Simulation summary

LiInHf2O6 [R3], [0001] axis strained uniaxially by -2% by MACE-MPA-0 (machine-learned potential) → volume 12 Å3/atom
CoCuBC [Amm2] by DFT (PBEsol) → volume 8 Å3/atom
pyrophanite (MnTiO3) [R-3], -1.5% biaxial strain in the (0001) plane by rigid-ion Morse (force field) → volume 11 Å3/atom [experimental value: unstrained MnTiO3 (R-3): volume 10.89 Å³/atom (diffraction)]
3C-SiC [F-43m], +0.5% biaxial strain in the (111) plane by DFT (PBEsol) → volume 10 Å3/atom [experimental value: unstrained SiC (F-43m): volume 10.35 Å³/atom (diffraction)]
ordered SnS0.5Te0.5 [Pm], biaxially strained by +0.75% in the (010) plane by DFT (PBE) → volume 32 Å3/atom
L12 AuCu3 [Pm-3m] by DFT (PBE) → volume 14 Å3/atom [experimental value: volume 13.08 Å³/atom (diffraction)]
ordered HgS0.5Te0.5 [Cm] by r2SCAN meta-GGA → volume 31 Å3/atom
TaTiWMo [Pmmn], [100] axis strained uniaxially by -3% by MACE-MPA-0 (machine-learned potential) → volume 16 Å3/atom
ScI3O9 [P63] by r2SCAN meta-GGA (remark: doubtful: this method may have relaxed the cell to another structure than the given one) → volume 16 Å3/atom [experimental value: ScI3O9 (R-3): volume 14.67 Å³/atom (diffraction)]
InGa5N6 [Cm], biaxially strained by -1.5% in the (001) plane by GFN1-xTB (tight binding) → volume 13 Å3/atom
Ag2Cu2Al3 [I4mm] by DFT (PBEsol) → volume 14 Å3/atom
TaWCN [P4/mmm] by PET-OMat-S (machine-learned potential) → volume 11 Å3/atom
HgSnSTe [P4/mmm], at 1.5 GPa by DFT (PBE) → volume 27 Å3/atom
PtCuSn2 [P-3m1], biaxially strained by -1% in the (0001) plane by PET-OMat-S (machine-learned potential) → volume 20 Å3/atom
NaNbO3 [R3m] by PET-OMat-S (machine-learned potential) → volume 13 Å3/atom [experimental value: NaNbO3 (Pbcm): volume 11.92 Å³/atom (diffraction)]
Ti2CSi [Pmm2], biaxially strained by +2.4% in the (001) plane by DFT (PBEsol) → volume 14 Å3/atom
Mo3ReSe8 [Pmm2] by rVV10 → volume 21 Å3/atom
TiO2 [P4_2/nmc] by SevenNet-l3i5 (machine-learned potential) → volume 10 Å3/atom [experimental value: TiO2 (P42/mnm): volume 10.41 Å³/atom (diffraction)]
ordered Ta0.5Nb0.5P [Pc], biaxially strained by -1.5% in the (001) plane by DFT (PBEsol) → volume 15 Å3/atom
ordered Hf0.25Zr0.75O2 [Pmm2] by DFT (PBE) → volume 11 Å3/atom
KHgSb [P6_3/mmc] by DFT (PBE) → volume 36 Å3/atom
vacancy-ordered double perovskite Cs2SnCl6 [Fm-3m], [001] axis strained uniaxially by +2.4% by r2SCAN+D3(BJ) → volume 31 Å3/atom [experimental value: unstrained Cs2SnCl6 (Fm-3m): volume 30.97 Å³/atom (diffraction)]
Tm3Fe3Bi4 [Fdd2] by DFT (PBE) → volume 24 Å3/atom
Ba3Zr2S4Te3 [I4mm], at p = 6 GPa by PET-OMAD-S (machine-learned potential) → volume 28 Å3/atom